First-principles data

- double perovskite Pb2MgTeO6 (Fm-3m): r2SCANh enthalpy of formation -1.60 eV per atom
- tetragonal Fe1 Ir1 Rh1 (P4mm): r²SCAN largest atom-resolved magnetic moment 3.15 Bohr magnetons, net magnetization 0.00 T, absolute value of the spin polarization at EF 0.0 %, energy change from FM to the most stable non-FM ordering -184 meV per magnetic atom
- hexagonal Na2HfF6 (sodium hexafluorohafnate) (P-62m): r²SCAN enthalpy of formation -3.64 eV per atom
- KClO3 (R3m): GGA-PBE volume per atom 18.3 Å3/atom; vs observed: KClO3 (P21/m): volume = 17.05 Å³/atom (diffraction)
- monoclinic Ba2 Bi1 O6 Y1 (C2/m): GGA-PBE enthalpy of formation -2.42 eV per atom
- monoclinic ordered PI0.5Cl3.5 (P21): r2SCAN+D4 enthalpy of formation -0.67 eV per atom
- tetragonal As4 Ca1 Fe4 Rb1 (P4/mmm), double counting: fixed, kelvin: 600: PBEsol+DMFT at 600 K with a fixed double counting, paramagnetic charge gap of the paramagnetic DMFT solution 0.0 eV, DMFT mass renormalization 3.1, DMFT-calculated electronic heat capacity coefficient per f.u. 71.0 mJ/(mol K²), largest PM-state long-lived site magnetic moment along one axis calculated with DMFT 1.4 Bohr magnetons, largest DMFT instantaneous on-site magnetic moment (z component) 2.21 Bohr magnetons; vs observed: As4 Ca1 Fe4 Rb1 (P4/mmm): band gap = 0 eV (a metal, no gap)
- hexagonal Al3 Ni1 Ru2 U3 (P-62m): GGA-PBEsol ΔE(f → empty bands) in the Hubbard-I limit 2.7 eV
- paraelectric barium aluminate: GGA-PBE ρ_calc 3.96 g/cm3, E_compound − E_competing phases 6 meV per atom, cohesive energy Ec 6.07 eV per atom; vs observed: BaAl2O4 (P63): density = 3.99 g/cm³
- orthorhombic S1 Se2 Sn1 Ti1 (Pnma): HSE06+D3 calculated minimum direct band gap 0.71 eV, ρ_calc 5.32 g/cm3, E_compound − E_competing phases 52 meV per atom
- monoclinic Ag5 Au3 Hg4 P8 (P2/m): r2SCAN+rVV10 G 19 GPa, Young's modulus 51 GPa
- orthorhombic Cr3 Cs2 Sb1 Te2 (Amm2): r²SCAN calculated band gap 0.50 eV
- tetragonal Mg1 Ni2 Y2 (P4/mbm): r²SCAN ρ_calc 5.25 g/cm3, E_compound − E_competing phases 5 meV per atom, cohesive energy Ec 4.17 eV per atom, total DOS at the Fermi energy 0.72 per eV per atom
- monoclinic Br5 Rb1 Zr4 (P21/m): r²SCAN ρ_calc 4.64 g/cm3, E_compound − E_competing phases 33 meV per atom, cohesive energy Ec 4.32 eV per atom, total DOS at the Fermi energy 0.08 per eV per atom
- orthorhombic Cu1 K1 S4 Sc2 (Cmcm): r²SCAN weight loss as sulfur in the first decomposition step 5.0 %
- orthorhombic Cs1 F6 Mo1 Pd1 (Imma): r²SCAN calculated minimum direct band gap 0.53 eV
- monoclinic Ag1 Cl4 Na1 (P21/c): HSEsol magnetization M 0.00 Bohr magnetons per atom
- pyrite-type cobalt diselenide: r²SCAN largest atom-resolved magnetic moment 1.11 Bohr magnetons, net magnetization 0.23 T, absolute value of the spin polarization at EF 99 %, energy change from FM to the most stable non-FM ordering 93 meV per magnetic atom
- BaTm2NiO5 (Immm): r2SCAN+U ρ_calc 8.58 g/cm3, E_compound − E_competing phases 17 meV per atom
- tetragonal O5 Sb2 Si1 (P-421m): GGA-PBE ρ_calc 2.84 g/cm3, E_compound − E_competing phases 64 meV per atom, cohesive energy Ec 4.98 eV per atom
- cubic Os1 Ru1 Si1 Ti1 (F-43m): r²SCAN enthalpy of formation -0.84 eV per atom
- Tl2Hg3Te4 (C2/c): r²SCAN ρ_calc 8.25 g/cm3, E_compound − E_competing phases -9 meV per atom, cohesive energy Ec 1.89 eV per atom
- tetragonal Ga1 In1 Mg1 Te4 (I-4): r2SCAN+rVV10 enthalpy of formation -0.58 eV per atom
- MgZn2-type ZrOs2: GGA-PBE enthalpy of formation -0.39 eV per atom
- orthorhombic Al1 Au1 Te2 (Ibam): r2SCAN+rVV10 enthalpy of formation -0.34 eV per atom
- rhombohedral Ag1 Rb3 Te2 (R-3c): r²SCAN enthalpy of formation -0.97 eV per atom
- K2RhAs2 (Cmcm): GGA-PBEsol calculated band gap 0.00 eV
- RbNa2VO4 (Pmn21): r²SCAN calculated band gap 4.48 eV
- zinc-blende MnSe (F-43m): GGA-PBE largest atom-resolved magnetic moment 4.01 Bohr magnetons, net magnetization 0.00 T, energy change from FM to the most stable non-FM ordering -239 meV per magnetic atom
- monoclinic Mn1 O3 Rb3 (C2/m), double counting: following, kelvin: 600: PBEsol+DMFT at 600 K magnetic-ion share of the DOS at whichever edge of that gap has the smaller share 60 %
- L12 ZrIr3 (Pm-3m): r²SCAN magnetization M 0.00 Bohr magnetons per atom
- orthorhombic F7 Mn1 Rb1 Zr1 (Cmcm): r2SCAN+U ρ_calc 3.99 g/cm3, E_compound − E_competing phases -7 meV per atom